First-principles data

- BaPbHf2O6 [Pmm2], N substituting for O (site 4 of 4), 8.33% N: PBEsol total spin moment ms of the cell 1 μB, highest spin moment of any atom 0.441 μB
- TiO2 [P63/mmc]: PBEsol cell volume per atom 24.2 Å3/atom [experiment: TiO2 (P42/mnm): volume = 10.39 Å³/atom (300 K, diffraction)]
- KVN2 [I41/amd]: HSE06 computed E_gap 1.31 eV
- CdHgTe2 [P21/c, monoclinic], 2D sheet, 2 ML: HSE06+D3(BJ) ionization potential (IP) 5.72 eV